Calculated properties

BaCdAsF (P4/nmm) (uniaxial [001] strain of +2%) was studied in DFT (PBEsol) (remark: without LO-TO splitting), where its highest optical phonon frequency at Γ equals 249 1/cm.
Cd2STe (P3m1) (1.5 GPa) was studied in DFT (PBE), where its mean atomic volume equals 30.0 Å^3/atom.
ScVSi2 (Pmc21) was studied in DFT (PBE), where its mean atomic volume equals 15.4 Å^3/atom.
Within MEAM (force field), L12 MnNi3 (Pm-3m) is found to have a softest optical mode frequency at q = 0 (negative if unstable) of 212.8 1/cm.
Within SevenNet-l3i5 (machine-learned potential), Mg5ZnS6 (R3) is found to have a mean atomic volume of 22.7 Å^3/atom.
Within r2SCAN meta-GGA, iridarsenite (IrAs2) is found to have a ρ of 10.71 g/cc, an average nearest-neighbour interatomic distance of 2.444 Å, an a-axis lattice constant of 6.093 Å, a lattice parameter b of 6.100 Å, a lattice constant c of 6.193 Å and a ∠(a, c) of the conventional cell of 112.9 deg. As measured, it has a density of 10.92 g/cm³ (iridarsenite) and a = 6.055, b = 6.072, c = 6.159 Å (powder, on the paper's own axes).
Al4Sb3As (P-43m) was studied in DFT (PBEsol), where its harmonic average of the effective mass of holes over crystal directions equals 0.161 m₀.
BiSbS3 (R3m) was studied in PBE+D3(BJ) (remark: without LO-TO splitting), where its highest optical phonon frequency at Γ equals 274 1/cm.
K3Sb (P63/mmc) (at 1.5 GPa) was studied in HSE06 hybrid DFT, where its theoretical lowest direct bandgap equals 1.161 eV. Experiment gives K3Sb (α, P63/mmc) at ambient pressure a band gap of 1.1 eV.
Sc2BN3 (P3m1) was studied in PET-OMat-S (machine-learned potential), where its enthalpy of formation equals -1.00 eV atom⁻¹.
Hf2ZrMoN4 (P3m1) (+1.2% shear, axes [1-100] and [0001]) was studied in PET-OMat-S (machine-learned potential), where its E_strain equals 0.609 meV atom⁻¹ and its σ_shear equals 1.371 GPa.
Within r2SCAN meta-GGA, BaPbHf2O6 (P4/mmm) (-1.6% (001) biaxial strain) is found to have an effective mass of electrons of 0.65 m₀.